Computed values

Compound; Space group; Case; Theory; Remark; Result; experimental value
Ge5Si3Sn2; Cm; neutral Si-site vacancy (VSi) (site 2 of 3), 30-atom cell; PBE; -; "mean outward shift of the defect site's first shell of neighbours -0.529 Å; largest shift of a host atom 1.991 Å"; -
AlAsGaSb; R3m; (11-20) surface, 8.3 Å film; HSEsol; -; ionization potential 5.34 eV; -
Cs2Se3; Cmc2_1; -; PBE; -; formation energy -0.84 eV per atom; -
YGaAl2N4; P3m1; neutral N vacancy (next to 3 Al and 1 Ga), 32-atom cell, from the pure elements; PBE; -; formation energy 4.67 eV; -
MgCd2Zn2Te5; R3m; -; r²SCAN; -; calculated smallest direct gap 1.297 eV; -
NaLiTa2O6; R3; -; PBEsol; -; bulk modulus 85 GPa; -
KO2Sb; C2/c; (001) surface, 6.9 Å film; LAK; -; ionization potential 4.64 eV; -
Br3Ca2PSn; P4/mmm; -; MACE-MPA-0 (machine-learned potential); -; formation energy -1.41 eV per atom; -
Ni2SbTe2; P6_3/mmc; -; MACE-MPA-0 (machine-learned potential); doubtful: it includes the strain energy of another functional's geometry; formation energy -0.28 eV per atom; -
RhCo; C2/m; -; SevenNet-0 (machine-learned potential); without LO-TO splitting; highest zone-center phonon frequency 265 cm⁻¹; -
Ga3InO6; R3; neutral native In interstitial (In_i), 40-atom cell; PW91; -; "calculated widest gap near the Fermi level 1.420 eV; calculated gap between filled and empty levels 0.000 eV"; In0.5Ga1.5O3 (alloy, monoclinic beta-Ga2O3 type (dominant), C2/m): band gap = 4.55 eV (film)
Br5ClCu6; P31m; -; GFN1-xTB (tight binding); -; bulk modulus 52 GPa; -